compound, symmetry, case, functional, result, measured
Sr-Mg-Bi compound SrMg2Bi2, No. 164, -, hybrid DFT (HSE06), calculated minimum direct band gap 1.07 eV; calculated band gap including spin-orbit coupling 0.42 eV, -
Mn-Pd compound Mn3Pd7, No. 12, (40-1) surface, DFT (r2SCAN), work function φ 4.41 eV, -
Nb-Mo compound NbMo5, No. 65, (112) surface, DFT (r2SCAN), γ_surf 3.32 J/m2, -
NaV2O4, Pmmn, -, r2SCAN+U, mean atomic volume 11.9 Å^3/atom, "NaV2O4 (C2/c): volume 11.58 Å³/atom (293 K, diffraction)"